First-principles data

compound & symmetry & system & experiment & functional & result \\
\hline
ZrSiC2 & P3m1 & +2% biaxial strain in the (0001) plane, other dimensions held & - & GGA-PBEsol & nearest-neighbor distance averaged over all atoms 1.996 Å; distance from zirconium to the closest atom in its first coordination shell 2.122 Å; longest Zr–neighbour distance in the first coordination sphere 2.264 Å \\
SrZrO3 & Pm-3m & at 20 GPa & - & rigid-ion Morse (force field) & softest optical mode frequency at q = 0 (negative if unstable) 125.0 1/cm \\
AlBN2 & P3m1 & +2.4% uniaxial strain along [0001], other dimensions held & - & GGA-PBEsol & nearest-neighbor distance averaged over all atoms 1.657 Å; distance from boron to the closest atom in its first coordination shell 1.539 Å; longest B–neighbour distance in the first coordination sphere 1.539 Å \\
HfZrTiSe6 & - & free-standing 2D crystal, -0.75% biaxial strain in its plane & - & GGA-PBEsol & vacuum work function 5.23 eV \\
PbAu2ZrSe4 & Imm2 & - & - & r²SCAN & electronic density of states near the Fermi level (within about 0.2 eV) 0.175 states/eV per atom \\
Mg4CuS5 & I4/mmm & - & - & GGA-PBEsol & computed band gap 0.00 eV \\
TaVO5 & P2/m & at 10 GPa & TaVO5 (Pnma) at ambient pressure: volume 16.19 Å³/atom (diffraction) & GGA-PBEsol & volume per atom 11.5 Å³/atom \\
ScInO3 & R32 & +2% biaxial strain in the (0001) plane & - & GGA-PBE & directional harmonic mean hole mass ⟨1/mh*⟩⁻¹ 1.693 m_e; E_strain 9.201 meV/atom; average of the two in-plane principal stresses (tension taken as positive) 5.962 GPa \\
Ba3Bi2O6 & I4/mmm & - & - & GGA-PBEsol & Debye temperature (elastic) 264.3 K \\
HfVSe4 & - & sheet & - & GGA-PBE & vacuum work function 5.31 eV \\
GeAs2CS5 & P3m1 & - & - & rev-vdW-DF2 & electronic density of states near the Fermi level (within about 0.2 eV) 0.455 states/eV per atom \\
CrMoN2 & P-3m1 & - & - & GGA-PBE & electronic density of states near the Fermi level (within about 0.4 eV) 0.636 states/eV per atom; spin polarization near the Fermi level -0.57 %; maximum atom-resolved spin moment 0.620 Bohr magnetons \\
FeCr2O4 & Fd-3m & -2% uniaxial strain along [110] & - & GGA-PBEsol & maximum atom-resolved spin moment 3.001 Bohr magnetons; E_strain 2.488 meV/atom; applied uniaxial stress (σ > 0 for tension) -3.913 GPa \\
ZrV5CN5 & P3m1 & -1% biaxial strain in the (0001) plane & - & r²SCAN & electronic density of states near the Fermi level (within about 0.4 eV) 0.394 states/eV per atom; E_strain 4.162 meV/atom; average of the two in-plane principal stresses (tension taken as positive) -7.100 GPa \\
Au2CuClBr2 & P3m1 & - & - & DFT-LDA & softest optical mode frequency at q = 0 (negative if unstable) -61.40 1/cm \\
Ti2IrNiSi2 & P21/m & - & - & PET-OMat-S (machine-learned potential) & bulk modulus K 185 GPa \\